Ag5PS4Cl2 (Amm2): calculated and measured properties

### Band gap
| source | value | notes |
|---|---|---|
| measured | 2.71 eV | powder, UV-vis-NIR diffuse reflectance |
| PBE+D3 | 1.40 eV | calculated |
| PBE0@PBE | 3.33 eV | calculated |
| HSEsol | 2.55 eV | calculated |
| BLYP | 1.48 eV | calculated |
| GLLB-SC | 2.57 eV | calculated |
| TPSS | 1.60 eV | calculated |
| DFT (PBE) | 1.33 eV | calculated |
| HSE06 hybrid DFT | 2.58 eV | calculated |
| PBE+D3(BJ) | 1.42 eV | calculated |
| r²SCAN+D4 | 1.89 eV | calculated |
| DFT (PBEsol) | 1.34 eV | calculated |
| DFT-LDA | 1.24 eV | calculated |
| r2SCAN meta-GGA | 1.83 eV | calculated |
| HSE06@PBE | 2.49 eV | calculated |

### Volume
| source | value | notes |
|---|---|---|
| measured | 21.53 Å³/atom | diffraction |
| DFT (PBE) | 22.15 Å³/atom | calculated |
| MACE-MPA-0 (machine-learned potential) | 22.6 Å³/atom | calculated |
| r2SCAN meta-GGA | 21.54 Å³/atom | calculated |
| r²SCAN+rVV10 | 21.04 Å³/atom | calculated |
| PET-MAD-S 1.6 (machine-learned potential) | 21.55 Å³/atom | calculated |
| r²SCAN+D4 | 21.08 Å³/atom | calculated |
| DFT-LDA | 19.61 Å³/atom | calculated |
| DFT (PBEsol) | 20.52 Å³/atom | calculated |
| LAK | 23.11 Å³/atom | calculated |
| PET-OMAD-S (machine-learned potential) | 20.54 Å³/atom | calculated |
| PET-OMat-S (machine-learned potential) | 22.12 Å³/atom | calculated |